Calculated properties

Q: What does HSEsol give for Ti3Sn [Pm-3m] (uniaxial strain ε = +0.5% along [111])?
A: The calculated energy band gap is 0.00 eV.

Task: estimate the vdW-DF-cx result for HgMg3Se3Te [P3m1].
Answer: calculated energy band gap 0.53 eV

Q: What does r²SCAN give for BaSrZn2SiGa [P3m1] (lattice fixed to that of BaSrZn2SiSn)?
A: The calculated energy band gap is 0.00 eV.

Task: estimate the HISS result for Fe3Cu4Ga [P4/mmm] (remark: doubtful: the cell isn't fully relaxed).
Answer: calculated energy band gap 0.00 eV

Q: What does HISS give for NbNi [P4/nmm]?
A: The calculated energy band gap is 0.00 eV.

Q: What does TPSSh give for CdZn3Te4 [P-43m]?
A: The calculated energy band gap is 1.79 eV.

Task: estimate the SCAN+rVV10 result for TaTe2H [R3m].
Answer: calculated energy band gap 1.37 eV

Task: estimate the WC result for LiSr2PO [P4/mmm].
Answer: calculated energy band gap 0.00 eV

Q: What does revTPSS give for CaSnTe2 [P4/mmm]?
A: The calculated energy band gap is 0.31 eV.

In experiments on BeS (F-43m), the band gap is 5.5 eV.
Task: estimate the HSE result for zinc-blende beryllium sulfide [F-43m].
Answer: calculated energy band gap 4.06 eV

Task: estimate the HISS+SOC result for Ba2SrHf2O7 [I4/mmm].
Answer: calculated energy band gap 5.86 eV

When PbWO4 (I41/a) is measured, the optical gap is 3.8 eV (Urbach fit of room-temperature absorption edge).
Task: estimate the ωB97X result for scheelite-type lead tungstate [I4_1/a].
Answer: calculated energy band gap 9.32 eV

Task: estimate the HSE result for AgCuGa2Te3S [Cm] ((001) plane strained biaxially by +3%, remaining dimensions unchanged).
Answer: calculated energy band gap 0.39 eV

In the lab, unstrained NiP2 (C2/c) shows an optical gap of 0.73 eV (298 K).
Task: estimate the HSE result for monoclinic nickel diphosphide (-1.5% equibiaxial strain in (010)) (remark: doubtful: the step to a band edge, which was taken from another method's bands, may not hold here).
Answer: calculated energy band gap 0.89 eV

Task: estimate the GGA-PBEsol result for CaAs2N4 [Cc].
Answer: calculated energy band gap 2.12 eV

Q: What does HSE give for SrAg2PbS4 [I-42m] (uniaxial strain ε = +1.5% along [100])?
A: The calculated energy band gap is 0.00 eV.

Measurements on InAs (wurtzite, P63mc) find a band gap of 0.44 eV (nanostructure, 300 K, polarized photocurrent spectroscopy).
Q: What does HSE give for 2H-indium arsenide (+1.6% strain along the [0001] axis, no transverse cell relaxation)?
A: The calculated energy band gap is 0.30 eV.

Experiment gives SrZn2P2 (P-3m1) a band gap of 1.7 eV (powder, diffuse reflectance).
Q: What does HSE give for SrZn2P2 [I4/mmm]?
A: The calculated energy band gap is 0.88 eV.

Task: estimate the DD-RSH-CAM result for KMg2BO3Cl2 [R32].
Answer: calculated energy band gap 9.31 eV

In experiments on unstrained Ag2ZnSiS4 (Pc), the optical gap is 3.28 eV.
Task: estimate the HSE result for kesterite Ag2ZnSiS4 (uniaxial strain ε = -0.8% along [110]).
Answer: calculated energy band gap 2.79 eV

Q: What does AK13 give for Ba4Hf3ZrO12 [P4/mmm]?
A: The calculated energy band gap is 3.98 eV.

Measurements on AlPO4 (phase not stated) find an optical gap of 8.1 eV.
Q: What does N12-SX give for cristobalite-type aluminum phosphate [I-4]?
A: The calculated energy band gap is 7.71 eV.

Task: estimate the B1WC result for LiPbNO [R3m].
Answer: calculated energy band gap 0.72 eV

Q: What does HSE12s give for V3Cr2W7 [Immm] (+2.4% biaxial strain in the (100) plane)?
A: The calculated energy band gap is 0.00 eV.

When unstrained MgSe (zincblende, F-43m) is measured, the band gap is 4.0 eV.
Q: What does GW (G₀W₀@r²SCAN) give for wurtzite MgSe [P63mc] (-1.2% biaxial strain in the (10-10) plane)?
A: The calculated energy band gap is 4.52 eV.

Q: What does r²SCAN give for BaFe2PAs [I4mm] (+1.5% strain along the [100] axis, no transverse cell relaxation)?
A: The calculated energy band gap is 0.00 eV.

When unstrained SrSnO3 (Pnma) is measured, the band gap is 3.9 eV (powder, 295 K, UV-Vis-NIR reflectance).
Task: estimate the HSE result for SrSnO3 (strontium stannate) [Cmcm] (uniaxial strain ε = -0.8% along [100]).
Answer: calculated energy band gap 4.19 eV

Q: What does LDA give for SrLaYAg [P4mm] (on the lattice of CaLaYAg)?
A: The calculated energy band gap is 0.00 eV.

Q: What does DD-PBE0 give for FrRb2TaO4 [I-42m] ((001) plane strained biaxially by +2%, remaining dimensions unchanged)?
A: The calculated energy band gap is 6.51 eV.

Task: estimate the LAK result for Au2Pd2SnSb [I4mm].
Answer: calculated energy band gap 0.00 eV

Task: estimate the TASK result for Cs6OTe2 [Fm-3m].
Answer: calculated energy band gap 4.12 eV

Q: What does HISS give for Ni3Zn3Si [R-3m]?
A: The calculated energy band gap is 0.00 eV.